{"compound": "LuGa2AlO6", "space_group": "Cm", "method": "PBE", "E_f [eV/atom]": -2.56}
{"compound": "RuCo3Si4", "space_group": "R3", "method": "PBEsol", "mean atomic volume [Å³/atom]": 11.2}
{"compound": "CoAg", "space_group": "P3m1", "system": "-1.5% biaxial strain in the (0001) plane, other dimensions held", "method": "SevenNet-l3i5 (machine-learned potential)", "E(ε) − E(0) [meV atom⁻¹]": 7.142, "⟨σ∥⟩ (tension positive) [GPa]": -5.546}
{"compound": "Nd2CuO4-type La2PdO4", "method": "PBEsol", "E_f [eV/atom]": -2.37}
{"compound": "Mg2SiO4", "space_group": "Fd-3m", "system": "-1.6% uniaxial strain along [110]", "method": "rigid-ion Morse (force field)", "mean atomic volume [Å³/atom]": 9.6, "measured": "unstrained Mg2SiO4 (Fd-3m): volume 9.36 Å³/atom (diffraction)"}
{"compound": "AuTe2I", "space_group": "Pmma", "system": "-2.4% biaxial strain in the (001) plane", "method": "PBE", "remark": "doubtful", "N(E) within ~0.2 eV of EF [states/eV per atom]": 0.133}
{"compound": "KLiPbN2", "space_group": "P-4m2", "method": "PET-MAD-S 1.6 (machine-learned potential)", "incompressibility [GPa]": 49}
{"compound": "FeMo2", "space_group": "P-3m1", "system": "P-3m1 order with 50% unlike pairs", "method": "PBEsol", "mean atomic volume [Å³/atom]": 14.0}
{"compound": "Ge2CO2", "system": "two-dimensional (2D) nanosheet", "method": "PET-MAD-S 1.6 (machine-learned potential)", "wavenumber of the lowest-lying optical phonon at the Brillouin zone centre (negative if imaginary) [1/cm]": 173.0}
{"compound": "IrSbTe", "space_group": "Pca2_1", "method": "PBEsol", "conduction-band effective mass [m₀]": 0.57}
{"compound": "Zr3Ti3C2N4", "space_group": "Cm", "system": "+2% uniaxial strain along [010]", "method": "r2SCAN", "longest center-to-vertex distance in the C coordination polyhedron [Å]": 2.314, "average Poisson strain [%]": -0.437}
{"compound": "NiAuSn8", "space_group": "C222", "method": "WC", "N(E) within ~0.2 eV of EF [states/eV per atom]": 0.391}
{"compound": "Ga3AlP4", "space_group": "P3m1", "system": "on the lattice of Ga3AlAs4", "method": "PBEsol+D3", "hole eff. mass (directional harmonic avg.) [m₀]": 0.214}
{"compound": "PNbS5", "space_group": "Pm", "method": "PBE", "mean atomic volume [Å³/atom]": 28.8}
{"compound": "Zr3Ag3Hg2", "space_group": "Pmm2", "method": "PBEsol", "longest center-to-vertex distance in the Ag coordination polyhedron [Å]": 3.106}
{"compound": "Cd3CoSe2S2", "space_group": "Amm2", "system": "spins ferromagnetic", "method": "PBE", "net magnetization [μB/atom]": 0.38}